{"formula": "(H3O)Rb2(HSO4)(SO4)·H2O", "sg": "P1", "xc": "DFT-r2SCAN", "computed electronic band gap [eV]": 5.51}
{"formula": "Li7Ge2O6F3", "sg": "Cmc2_1", "xc": "r2SCANh", "ΔE_f [eV/atom]": -2.48}
{"formula": "CsCr2NS2", "sg": "Pmm2", "xc": "DFT-r2SCAN", "ΔE_f [eV/atom]": -1.00}
{"formula": "EuHgGeSe4", "sg": "Ama2", "xc": "r2SCAN+rVV10", "ΔE_f [eV/atom]": -0.89}
{"formula": "CsNiF6", "sg": "R-3", "xc": "r2SCAN+U", "ΔE_f [eV/atom]": -1.77}
{"formula": "intermetallic Cs4Pb4Sn5", "sg": "I4mm", "xc": "DFT-PBE", "atomic volume [Å³/atom]": 48.7}
{"formula": "intermetallic TaWMo2", "sg": "Fm-3m", "xc": "DFT-PBE", "net spin moment [μ_B/atom]": 0.00}
{"formula": "KAuSe2", "sg": "P4/mbm", "observed": "volume 27.16 Å³/atom (diffraction)", "xc": "DFT-r2SCAN", "atomic volume [Å³/atom]": 27.9}
{"formula": "plutonium palladium boride (PuPd3B2)", "sg": "P6/mmm", "xc": "DFT-PBE", "net spin moment [μ_B/atom]": 0.96}
{"formula": "SrMnBr4", "sg": "P2/m", "xc": "r2SCAN+U+rVV10", "maximum local moment m_max [μ_B]": 4.59, "magnetic polarization J [T]": 0.00, "energy of the lowest non-ferromagnetic order relative to the ferromagnetic state [meV per magnetic atom]": -1}
{"formula": "intermetallic FeCoRh3Sn", "sg": "I4/mmm", "xc": "DFT-r2SCAN", "bulk modulus B_0 [GPa]": 198}
{"formula": "La2C2Te", "sg": "C2/m", "xc": "DFT-r2SCAN", "ΔE_f [eV/atom]": -1.00}